First-principles data

With SevenNet-l3i5 (machine-learned potential), we obtain for SrAuIn₂Ge in I4mm, no. 107 a ΔH_f of -0.46 eV per atom.
Calculations on ZnTi in P4/nmm with mBEEF yield a calculated bandgap of 0.00 eV.
With vdW-DF3-opt2, we obtain for HfTiAu in P4/nmm, no. 129 a cell volume per atom of 18.3 Å^3/atom.
With HISS, we obtain for L12 TiPd₃ (biaxial ε_∥ = -0.75%, (111) plane) (remark: without LO-TO splitting) a highest phonon wavenumber at q = 0 (without LO–TO splitting) of 235 cm⁻¹.
Calculations on Mg₅TiGa₂ in C222, no. 21 with r²SCAN yield a lowest Γ-point phonon frequency excluding acoustic modes (imaginary reported as negative) of 69.82 cm⁻¹.
With rVV10, we obtain for Ta₂WTi₃ in Amm2, no. 38 (lattice fixed to that of Ta₂WMo₃) a DOS near E_F (about ±0.2 eV) of 1.429 states/eV per atom.
Calculations on Lu₂GaTe in R3̄m, no. 166 with MS2 yield a DOS near E_F (about ±0.2 eV) of 0.342 states/eV per atom and a mean Fermi velocity ⟨v_F⟩ of 6.209 10⁵ m/s.
With TASK, we obtain for Mg2NBr in R-3m a m_e* of 0.27 m_0.
With r²SCAN, we obtain for NaGeSb in P6₃mc, no. 186 (biaxial ε_∥ = +1%, (0001) plane) (remark: without LO-TO splitting) a highest phonon wavenumber at q = 0 (without LO–TO splitting) of 223 cm⁻¹.
Calculations on Zr₂Ir₃Cd₂ in R3̄m, no. 166 with GGA-PBEsol yield a ΔH_f of -0.49 eV per atom.
Calculations on Ta₂NbSb in P4₂/mmc, no. 131 with SOGGA11 yield a ΔH_f of -0.23 eV per atom.
With SevenNet-0 (machine-learned potential), we obtain for CrAlGa₃ in R3̄m, no. 166 (remark: doubtful: the cell and its end members may not have kept one structure) an enthalpy of mixing ΔH_mix from the Im3̄m end members CrGa₄ and CrAl₄ of -7.374 meV/atom.
Calculations on Al2SnTe in I-42d with LDA yield a cell volume per atom of 29.0 Å^3/atom.
Calculations on hcp Al in P63/mmc with r²SCAN yield a DOS near E_F (about ±0.4 eV) of 0.380 states/eV per atom, a directionally averaged bare plasma frequency of 12.70 eV, a ħω_p,ab of 12.32 eV, a c-axis unscreened plasma energy of 13.43 eV, a ⟨ρλ⟩ (orientational average) of 4.989 10⁻¹⁶ Ω m² and an in-plane ρλ product of 5.267 10⁻¹⁶ Ω m². When Al (Fm-3m) is measured, the plasma energy is 14.8 eV, the plasma energy is 15 eV and the product of resistivity and mean free path is 7.6 10⁻¹⁶ Ω m² (single crystal, by Fuchs' model, residual resistivity against thickness).
With GGA-PBEsol, we obtain for BaSrSe₂O₆ in R3̄, no. 148 (under uniaxial strain of +1.5% in the [11̄00] direction) a lowest Γ-point phonon frequency excluding acoustic modes (imaginary reported as negative) of 75.80 cm⁻¹, an average ε_∞ of 3.308 and a zero-frequency electronic refractive index (directional average) of 1.819.
Calculations on Ta₃TiVN₅ in P3m1, no. 156 with GGA-PBEsol yield a DOS near E_F (about ±0.2 eV) of 0.300 states/eV per atom, a modulus of rigidity (Hill average) of 233.7 GPa, a VRH-averaged elastic modulus E of 569.2 GPa, an elastic stiffness constant C11 of 630.9 GPa, an elastic stiffness constant C12 of 193.4 GPa and an elastic stiffness constant C13 of 136.5 GPa.
With LDA, we obtain for ScInGaAl in Pmmm, no. 47 a DOS near E_F (about ±0.2 eV) of 0.442 states/eV per atom.
With HSE03, we obtain for Pb2FeO2F2 in I4/mmm a cell volume per atom of 15.7 Å^3/atom.
With HSE, we obtain for MgZn₂P₂ in P3̄m1, no. 164 a calculated min. direct gap of 2.163 eV and a hole conductivity effective mass (directional harmonic mean) of 0.297 m_0.
With MACE-MPA-0 (machine-learned potential), we obtain for AlSnSe₂ in I4/mcm, no. 140 a cell volume per atom of 26.5 Å^3/atom.
With GGA-PBEsol, we obtain for Ta4Mo in R-3m (+1.5% uniaxial strain along [11-20]) a calculated bandgap of 0.00 eV.
With rVV10, we obtain for orthorhombic Sb2Se3 in Pnma (-1% biaxial strain in the (100) plane) a cell volume per atom of 28.6 Å^3/atom. Experimentally, unstrained Sb2Se3 (Pnma) has a volume of 27.09 Å³/atom (diffraction).
Calculations on InTiZnGa in Pmmm, no. 47 with r²SCAN yield a ΔH_f of -0.26 eV per atom.
With GGA-PBEsol, we obtain for SrCaGe₂Se₄ in P2/m, no. 10 (biaxial ε_∥ = +2.4%, (001) plane) an E_strain of 7.106 meV/atom and a ⟨σ_∥⟩ (tension positive) of 1.863 GPa.
Calculations on Co₂NiPt₂Cu in I4/mmm, no. 139 with PET-OMat-S (machine-learned potential) yield a ΔH_f of -0.08 eV per atom.
With r²SCAN+D3(BJ), we obtain for V3Zn6Al2Ga in C2/m (at 4 GPa) a cell volume per atom of 13.1 Å^3/atom.
Calculations on hcp Ir in P63/mmc (+3.6% biaxial strain in the (11-20) plane) with r²SCAN+SOC yield a DOS near E_F (about ±0.2 eV) of 1.258 states/eV per atom and a mean Fermi velocity ⟨v_F⟩ of 4.664 10⁵ m/s.
With r²SCAN, we obtain for Be₅Sc in P6/mmm, no. 191 (remark: without LO-TO splitting) a highest phonon wavenumber at q = 0 (without LO–TO splitting) of 704 cm⁻¹.
With HSE, we obtain for Rb₂HgTe in Fm3̄m, no. 225 a ΔH_f of -0.83 eV per atom.
Calculations on AgAl₃ in C2/c, no. 15 with r²SCAN yield a cell volume per atom of 16.4 Å^3/atom.
Calculations on ordered Ga₀.₅Al₀.₅As in C2/m, no. 12 with GGA-PBEsol yield a ΔH_f of -0.18 eV per atom.
Calculations on wolframite-type indium orthovanadate in P2/c, no. 13 (external pressure of 3 GPa) with GGA-PBEsol (remark: without LO-TO splitting) yield a highest phonon wavenumber at q = 0 (without LO–TO splitting) of 820 cm⁻¹. In experiments on InVO4 (Cmcm) at ambient pressure, the highest zone-centre phonon is 918 cm⁻¹ (Raman).